Simulation summary

low kalsilite (KAlSiO4), (0001) in-plane biaxial strain of -2%
functional: PBEsol
V/N: 14.0 Å³/atom
experiment: unstrained KAlSiO4 (P63): volume = 14.32 Å³/atom (diffraction)

monoclinic ordered Ge0.25Si0.75O2 (C2, monoclinic), uniaxially strained by +2.4% along [010]
functional: PBEsol
V/N: 15.1 Å³/atom

trigonal BiSbTe2 (P3m1, trigonal), (0001) in-plane biaxial strain of -3.6%
functional: PBE+D3(BJ)
V/N: 31.4 Å³/atom

monoclinic CoNi3Si4 (Pm, monoclinic), (010) in-plane biaxial strain of +4.5%
functional: PBE
V/N: 12.3 Å³/atom

trigonal Ag2Al3 (P-3m1, trigonal)
functional: r2SCAN
V/N: 17.6 Å³/atom

CdHgSSe (R3m), +0.8% uniaxial strain along [0001]
functional: PET-OMAD-S (machine-learned potential)
V/N: 26.8 Å³/atom

B2 CoAl (Pm-3m)
functional: LDA
V/N: 11.0 Å³/atom

tetragonal CrMoO6 (P4mm, tetragonal)
functional: PBE
V/N: 14.8 Å³/atom

monoclinic GeSiCSn (Cm, monoclinic), (100) in-plane biaxial strain of +1.5%
functional: LDA
V/N: 18.5 Å³/atom

rhombohedral Nb4TiCN4 (R3m, rhombohedral), under 5 GPa pressure
functional: r2SCAN+D3(BJ)-ATM
V/N: 10.4 Å³/atom

orthorhombic ordered Zr0.5Ti0.5Si (Pmmm, orthorhombic)
functional: PET-OMat-S (machine-learned potential)
V/N: 16.5 Å³/atom

monoclinic YScSi2O7 (C2, monoclinic)
functional: PBE
V/N: 12.4 Å³/atom

cubic YB6 (Pm-3m, cubic)
functional: PBEsol
V/N: 9.8 Å³/atom

monoclinic K6TiMnO7 (Pc, monoclinic)
functional: PBE+U
V/N: 19.6 Å³/atom

NiO (Fm-3m)
functional: PW91
remark: doubtful
V/N: 9.0 Å³/atom
experiment: volume = 9.11 Å³/atom (diffraction)

Fe2PtNi5 (P4/mmm), +0.5% uniaxial strain along [001]
functional: PBEsol
V/N: 11.3 Å³/atom